DFT results

In the lab, ZnMoO4 (P-1) shows a volume of 14.27 Å³/atom (diffraction). According to r2SCAN+D4, zinc molybdate (ZnMoO₄) (space group P-43m, no. 215) has an atomic volume of 12.9 Å^3/atom. According to r2SCAN+U, Ba₂UTiO₆ (space group I4/mmm, no. 139) has an atomic volume of 15.0 Å^3/atom. At the DFT (PBE) level, OsTe2 (space group Pa-3) shows an enthalpy of formation of -0.05 eV/atom. According to r2SCAN meta-GGA, Na2PO3 (space group P-31m) has an enthalpy of formation of -2.31 eV/atom. According to r2SCAN+rVV10, Fe4V2O11 (space group P321) has a largest atom-resolved magnetic moment of 3.79 μB, a magnetisation μ0M of 0.00 T and a magnetic energy difference ΔE = E_other − EFM (lowest-energy other order) of -185 meV per magnetic atom. At the r2SCAN meta-GGA level, B2 CoBe (remark: the magnetic order is undecided) shows a largest atom-resolved magnetic moment of 0.51 μB, a magnetisation μ0M of 0.31 T, a magnitude of the spin polarisation of the Fermi-level density of states of 64 % and a magnetic energy difference ΔE = E_other − EFM (lowest-energy other order) of 3 meV per magnetic atom. According to a test of r2SCAN's magnetic order (no splitting calculated), beta-cobalt hydroxychloride has a HSE06 mean altermagnetic band splitting of 0.000 eV. At the DFT (PBE) level, KCr₅S₈ (space group C2/m, no. 12) shows a largest atom-resolved magnetic moment of 2.54 μB, a magnetisation μ0M of 0.14 T and a magnetic energy difference ΔE = E_other − EFM (lowest-energy other order) of -51 meV per magnetic atom.